Calculated properties

DFT (r2SCAN) predicts that an antimony atom occupying a germanium lattice site in Ge3SiO8 (No. 148) (1 out of 6) has a unit-cell parameter a of 6.634 angstrom, a unit-cell parameter c of 8.349 angstrom and a lattice volume change on a per-atom basis of 5.316 %.
DFT-PBEsol predicts that chalcopyrite ZnSnP2 (No. 122) has a unit-cell parameter a of 5.623 angstrom, a unit-cell parameter c of 11.28 angstrom, a crystal density of 4.581 g cm⁻³, a mean nearest-neighbour (NN) spacing of 2.401 angstrom and a shortest interatomic contact of 2.362 angstrom. When it is measured, a = 5.65, c = 11.3 Å and the density is 4.53 g/cm³ (chalcopyrite, from lattice constants).